crystal & symmetry & system & method & remark & result & experimental value \\
\hline
GaKS4Si & I-4, tetragonal & - & BEEF-vdW & - & heat of formation -0.94 eV per atom & - \\
PbSe & P6_3mc, hexagonal & - & GFN1-xTB (tight binding) & doubtful: it relaxed to a cell whose proportions differ from the given one's by over 8% & volume 29.1 A^3/atom & PbSe (Fm-3m): volume 28.67 Å³/atom (298 K, diffraction) \\
P4TaTi3 & C2, monoclinic & at 4 GPa & BEEF-vdW & - & DOS near EF (about ±0.2 eV) 0.943 states/eV per atom & - \\
Ba2MgMnO6 & Fm-3m, cubic & - & PBEsol+DMFT & - & highest long-lived on-site d-electron moment in the paramagnetic (PM) phase 1.266 Bohr magnetons; largest instantaneous d-electron local moment 2.214 Bohr magnetons; quasiparticle mass enhancement factor m*/mb 1.907 & - \\
GeS2 & P4_2/nmc, tetragonal & at 2 GPa & r²SCAN & - & hole conductivity effective mass (directional harmonic mean) 1.119 m0 & - \\
AsBiS4 & I-4, tetragonal & - & PBEsol & doubtful & static dielectric constant ε0 49.6 & - \\
AgSbS2 & Pnma & +0.5% biaxial strain in the (010) plane & PET-OMat-S+D3(BJ) (machine-learned potential) & - & strain energy 0.242 meV per atom; mean in-plane stress (negative in compression) 0.351 GPa & - \\
Y2HgAl & P4/mmm & - & HSE12 & - & calculated VBM–CBM gap 0.00 eV & - \\